First-principles data

With r²SCAN, we obtain for ZrCo4Ge6 (I-42m) a bulk modulus B of 150 GPa.
With r²SCAN, we obtain for LTA-type zeolite silicon dioxide a bulk modulus B of 43.2 GPa. As measured, SiO2 (rutile type, P42/mnm) has a bulk modulus of 306 GPa (single crystal, Brillouin scattering).
Calculations on ScNi4Au (F-43m) with r²SCAN yield a bulk modulus B of 176 GPa.
Calculations on La5GaAl2 (I4/mcm) with r²SCAN yield a bulk modulus B of 41.9 GPa.
With r²SCAN, we obtain for AlNb3(PO4)6 (R3) a bulk modulus B of 81.5 GPa.
With r²SCAN+rVV10, we obtain for C12H7ClFN3 (P-1) a bulk modulus B of 11.6 GPa.
Calculations on VNi5 (Cmmm) with r²SCAN yield a bulk modulus B of 229 GPa.
With r²SCAN, we obtain for CaRh2RuO6 (R3) a bulk modulus B of 193 GPa.
With r²SCAN, we obtain for Ti8FeRh3 (P4/mmm) a bulk modulus B of 142 GPa.
With r²SCAN, we obtain for La2NiRh4Sb3 (P-4m2) a bulk modulus B of 126 GPa.
Calculations on GeSb4S7 (P-3m1) with r²SCAN+rVV10 yield a bulk modulus B of 34.1 GPa.
Calculations on Mo3Se3I (R-3) with r²SCAN yield a bulk modulus B of 42.2 GPa.
With r²SCAN, we obtain for Au2B2SeS3 (C2) a bulk modulus B of 91.3 GPa.
With r²SCAN+rVV10, we obtain for Ge5Te4Se (I4/mmm) a bulk modulus B of 56.5 GPa. When Ge5Te4Se (alloy, R3m) is measured, the bulk modulus is 45 GPa (synchrotron powder XRD in a diamond anvil cell).
Calculations on Ga2AsS4 (P4/nnc) with r²SCAN yield a bulk modulus B of 28.7 GPa.
With r²SCAN, we obtain for Ti3RuSe6 (R-3) a bulk modulus B of 68.7 GPa.
Calculations on LiYbPb (P-6m2) with r²SCAN yield a bulk modulus B of 38.4 GPa.
With r²SCAN+rVV10, we obtain for CH3NdO7S (P43) a bulk modulus B of 45.6 GPa.
With r²SCAN+rVV10, we obtain for PdTiTe4 (P2/m) a bulk modulus B of 33.6 GPa.
Calculations on SnGe(PO4)2 (C2/m) with r²SCAN yield a bulk modulus B of 73.6 GPa.
Calculations on La4RuAu (C2/c) with r²SCAN yield a bulk modulus B of 39.1 GPa.
Calculations on YbB12 (ytterbium dodecaboride) (Fm-3m) with r²SCAN yield a bulk modulus B of 215 GPa. As measured, it has a bulk modulus of 201.5 GPa (single crystal, 0 K, ultrasonic pulse-echo).
With r²SCAN, we obtain for Ti6PdGe (Pm-3) a bulk modulus B of 135 GPa.
With r²SCAN+rVV10, we obtain for LaBiIn2Se4 (P2/m) a bulk modulus B of 39.0 GPa.